First-principles data

Task: estimate the GFN1-xTB (tight binding) result for pseudobrookite magnesium dititanate (+0.8% biaxial strain parallel to (010)).
Answer: volume 10 Å³ per atom
Experimentally, unstrained MgTi2O5 (Cmcm) has a volume of 11.37 Å³/atom (diffraction).

Task: estimate the LAK result for HfNb4Se7Te3 (P3m1, #156) (remark: doubtful: it includes the strain energy of another functional's geometry).
Answer: formation energy -0.8 eV per atom

Task: estimate the LDA (VWN) result for Y3Ni2MnAl3 (P-62m, #189) (up-up-down spin configuration).
Answer: largest spin moment on one atom 2.364 μB

Q: What does PBEsol give for ZnCd4Se2Te3 (Cm, #8)?
A: The volume is 30 Å³ per atom.

Q: What does PBEsol give for Cd3HgSSe3 (Pm, #6)?
A: The lowest optical phonon at the zone centre (negative if imaginary) is 22.26 cm⁻¹, the onset of strong absorption (10 per μm) is 2.006 eV, the reflectance at 589 nm is 25.55 %, the refractive index at 589 nm is 2.943, the extinction coefficient at 589 nm is 0.515 and the refractive index at 193 nm is 1.957.

Task: estimate the LDA result for niobium(IV) sulfide (NbS2) (R-3m, #166).
Answer: density of states within about 0.2 eV of the Fermi level 0.636 states/eV per atom and mean Fermi velocity 4.182 10⁵ m/s

Q: What does PBEsol give for CsMg4SbAs2 (P4/mmm) (-1% biaxial strain in the (100) plane) (remark: doubtful)?
A: The mean electron effective mass is 0.19 electron masses.

Task: estimate the rigid-ion Morse (force field) result for Ruddlesden-Popper dibarium stannate (+1% [110] uniaxial strain).
Answer: energy relative to the unstrained cell 0.859 meV/atom and uniaxial stress, positive in tension 1.671 GPa

Q: What does HSE06+D3 give for C10H10Cl2HgN6O2 (P-1, #2) (at p = 1 GPa)?
A: The calculated smallest direct gap is 3.610 eV.

Task: estimate the PBEsol result for Ni3Co4Ga (P4/mmm, #123).
Answer: net magnetic moment 1.0 μB per atom

Task: estimate the PBEsol result for Ta2NbGe3C6 (P3m1, #156).
Answer: density of states within about 0.4 eV of the Fermi level 0.341 states/eV per atom, shear modulus (Hill average) 72.63 GPa, Young's modulus (Hill average) 193.3 GPa, elastic constant C11 343.0 GPa, elastic constant C12 109.1 GPa and elastic constant C13 111.3 GPa

Q: What does HSE06 give for Mg4SeSTe2 (Aem2, #39) (remark: doubtful)?
A: The hole mass (harmonic mean over directions) is 0.691 m_e.

Q: What does r2SCAN+rVV10 give for Nb3W6Mo2 (C2/m, #12)?
A: The density of states within about 0.4 eV of the Fermi level is 0.429 states/eV per atom.

Task: estimate the PBEsol result for ordered AlAs0.8Sb0.2 (Imm2, #44) (+1.2% biaxial strain parallel to (001)).
Answer: energy relative to the unstrained cell 2.079 meV/atom and mean in-plane stress, positive in tension 1.161 GPa

Task: estimate the HISS result for BaZrN2 (R-3m).
Answer: volume 16 Å³ per atom

Task: estimate the r2SCAN result for Cu2MoO4 (C2/c, #15).
Answer: hole mass (harmonic mean over directions) 1.812 m_e